When MnMoAs2Cl2 in Cm (+2.4% equibiaxial strain in (001)) is calculated with rev-vdW-DF2, the total magnetic moment per atom is 0.3 Bohr magnetons per atom. When Fe0.5Ni0.5 (alloy, Fm-3m) is measured, the saturation moment per atom is 1.65 μB (magnetisation). When L10 NiFe is calculated with DFT-PBEsol, the total magnetic moment per atom is 1.6 Bohr magnetons per atom. When Sc2CuS3Se in P-6m2 (+0.75% uniaxial strain along [11-20]) is calculated with DFT (LDA), the total magnetic moment per atom is 0.1 Bohr magnetons per atom. Experiment gives unstrained Fe0.75Pt0.25 (alloy, Fm-3m) a saturation moment per atom of 2.27 μB (experiment). When L12 Fe3Pt in Pm-3m (-2% uniaxial strain along [001]) is calculated with TPSS, the total magnetic moment per atom is 2.1 Bohr magnetons per atom. We ran DFT-PBE on Mn3Fe2Ni5 in P4/mmm (+1.5% equibiaxial strain in (001)) and found that its total magnetic moment per atom is 2.0 Bohr magnetons per atom. When Fe2OS in R3m is calculated with DFT-PBEsol, the total magnetic moment per atom is 0.0 Bohr magnetons per atom. When CrVO2S2 in Cmmm is calculated with DFT (LDA), the total magnetic moment per atom is 0.5 Bohr magnetons per atom. When manganese monoselenide in R-3m ((0001) in-plane biaxial strain of +2%, no out-of-plane cell relaxation) is calculated with PBEsol+U, the total magnetic moment per atom is 0.0 Bohr magnetons per atom. We ran WC on CoAg in R-3m (FM state) and found that its total magnetic moment per atom is 0.9 Bohr magnetons per atom. When FePt2Li in P4/mmm (with the lattice vectors of FePt2Ni) is calculated with WC, the total magnetic moment per atom is 0.9 Bohr magnetons per atom. When Fe2Pt2PdNi in Cm is calculated with DFT-PBEsol, the total magnetic moment per atom is 1.2 Bohr magnetons per atom. We ran SCAN on FeSb in P63/mmc (spins alternating (10-10) planes) and found that its total magnetic moment per atom is 0.0 Bohr magnetons per atom. When SrCoSO in Cmcm is calculated with DFT-PBE (remark: not the ground state), the total magnetic moment per atom is 0.7 Bohr magnetons per atom. When AgCuNi2O4 in P63/mmc is calculated with DFT-r2SCAN, the total magnetic moment per atom is 0.2 Bohr magnetons per atom. When Cs3CoF6 in Fm-3m is calculated with DFT-HSE06 (remark: not the ground state), the total magnetic moment per atom is 0.4 Bohr magnetons per atom. We ran SCAN on MnPdNi2 in I4/mmm and found that its total magnetic moment per atom is 1.4 Bohr magnetons per atom.